According to an optimally tuned hybrid with spin-orbit coupling, matlockite-type BiOI has a computed band gap of 2.32 eV. Measurements on BiOI (P4/nmm) find a band gap of 1.77 eV.

According to HSE06 hybrid DFT, ordered CuGa1.5Al1.5Te0.5S4.5 (P1) has a computed band gap of 2.73 eV.

At the HSE06 hybrid DFT level, CuPrO2 (R-3m) (remark: 4f levels left out) shows a computed band gap of 3.72 eV.

According to HSE06+D3, AlTe (R3m) has a computed band gap of 1.16 eV.

According to r2SCANh, Ag32O16N15HS8 (P1) has a computed band gap of 1.56 eV.

At the HSE06 hybrid DFT level, Al4RbSb3Te2 (P-4m2) shows a computed band gap of 1.68 eV.

At the r2SCAN meta-GGA level, KPa2ZrP4 (R-3m) shows a computed band gap of 0.00 eV.

According to HSE06 hybrid DFT, SnHgAs2 (P-4m2) has a computed band gap of 0.00 eV.

According to HSE06 hybrid DFT, TlBiGe2O6 (P-1) has a computed band gap of 3.85 eV.

According to HSE06 hybrid DFT, AgGaSi3H2Br3 (C2/m) has a computed band gap of 2.21 eV.

At the r2SCAN+rVV10 level, InP4O11 (P-1) shows a computed band gap of 2.60 eV.

At the r2SCAN meta-GGA level, Pt7ScY2P3 (I-4m2) shows a computed band gap of 0.00 eV.

At the HSE06 hybrid DFT level, Ca4Ni3O10 (C2/m) shows a computed band gap of 2.59 eV.

According to r2SCAN meta-GGA, V2TiC2 (R-3m) has a computed band gap of 0.00 eV.

At the r2SCAN meta-GGA level, BaTh4(AsO4)6 (C2) shows a computed band gap of 4.96 eV.

According to HSE06 hybrid DFT, KHC2O (P1) has a computed band gap of 0.38 eV.

According to HSE06 hybrid DFT, TcPbO3 (C2221) has a computed band gap of 2.52 eV.

According to r2SCAN+U, Cu6Ge5O17BF (P1) has a computed band gap of 2.41 eV.

At the HSE06 hybrid DFT level, Be2Li2O3 (P43212) shows a computed band gap of 7.70 eV.

At the HSE06 hybrid DFT level, RbCsSi4O9 (P63) shows a computed band gap of 6.72 eV.

At the HSE06 hybrid DFT level, Li5BiMgSn5O16 (C2221) shows a computed band gap of 3.58 eV.

At the HSEsol level, Zn2CaSb2 (P-3m1) shows a computed band gap of 0.45 eV. As measured, it has a band gap of 0.26 eV (polycrystal, thermal gap from the Seebeck maximum).

According to HSE06 hybrid DFT, AlAgGeS4 (I-4) has a computed band gap of 3.39 eV.

According to r2SCAN meta-GGA, PbB2O4 (R3c) has a computed band gap of 4.20 eV.